Calculated properties

HSE06 gives a La4AgZn2Al(10-10) slab (R-3m, rhombohedral) (d_slab = 6.1 Å) (remark: doubtful: it includes the strain energy of another functional's geometry) a surface formation energy of 0.9 J/m^2.

OFR2 predicts that Ga-site Cd (site 1 of 2) in Cu11Ga3 (Pm, monoclinic) (1 in every 6 substituted) (remark: doubtful: it includes the strain energy of another functional's geometry) has a substitutional energy of 0.8 eV.

r2SCAN predicts that a HgZn2Se3(010) slab (Cc, monoclinic) (d_slab = 18.5 Å) has a surface formation energy of 0.3 J/m^2.

LDA predicts that a Sn3BiTe4(10-10) slab (R-3m, rhombohedral) (d_slab = 4.0 Å) (remark: doubtful: the cells may differ in a second way, such as a distortion that only some of them made, so their differences needn't come from the stated change) has a vacuum work function of 5.1 eV.

BEEF-vdW gives Sn-site Al in cadmium stannate (Cd2SnO4) (Pbam, orthorhombic) (1 in every 4 substituted) (remark: doubtful: it includes the strain energy of another functional's geometry) a substitutional energy of -1.2 eV.

MS0 gives a neutral Zr-on-In antisite in Y3In3ZrTe8 (R-3m) (30-atom cell, from the pure elements) (remark: doubtful: it includes the strain energy of another functional's geometry) a defect formation enthalpy ΔHf of 0.7 eV.

SevenNet-l3i5+D3(BJ) (machine-learned potential) gives SnZnSe2 (P6_3mc, hexagonal) a min. optical phonon freq. at Γ (imag. as negative) of 15.87 cm-1.

GAM gives a Mn substitutional in hexagonal close-packed silver (1 in every 36 substituted) (remark: doubtful: it includes the strain energy of another functional's geometry) a substitutional energy of 0.2 eV.

HSE06 gives a SrZn2Al5(100) slab (Immm, orthorhombic) (d_slab = 10.4 Å) (remark: doubtful: it includes the strain energy of another functional's geometry) a surface formation energy of 0.7 J/m^2.

HSE06+D3(BJ) predicts that S-site As (site 1 of 3) in PtTa2S6 (C2/m, monoclinic) (1 in every 18 substituted) has a density of states within about 0.4 eV of the Fermi energy of 0.088 states/eV per atom.

HSE06 predicts that a SrSn4(110) slab (Cmcm, orthorhombic) (d_slab = 13.7 Å) has a calculated energy gap of 0.0 eV. In experiments on bulk SrSn4 (Cmcm), the band gap is 0 eV (a metal, no gap).

HSE06 predicts that CaZn2Bi2 (P-3m1, trigonal) (remark: doubtful: it includes the strain energy of another functional's geometry) has a ΔEf of -0.4 eV per atom.

HSE06 predicts that a SrCuMnGe2(100) slab (I-4m2, tetragonal) (d_slab = 8.4 Å) has a density of states within about 0.2 eV of the Fermi energy of 0.235 states/eV per atom, a spin polarization ratio near the Fermi energy of 83.98 % and a largest local magnetic moment (spin contribution) of 4.140 μ_B.

MACE-MPA-0 (machine-learned potential) predicts that a neutral Mg vacancy (site 2 of 3) in Mg3S2Se (Cc) (72-atom cell, from the pure elements) has a defect formation enthalpy ΔHf of 4.1 eV.

HSE12 predicts that a CsCaMnCl6(100) slab (C2, monoclinic) (d_slab = 6.9 Å) (remark: doubtful: it includes the strain energy of another functional's geometry) has a surface formation energy of 0.1 J/m^2.

r²SCAN+rVV10+SOC predicts that Al-site Pd (next to 8 Al and 4 Ti) in r-TiAl2 (x_Pd = 12.5%) has a density of states within about 0.4 eV of the Fermi energy of 0.507 states/eV per atom.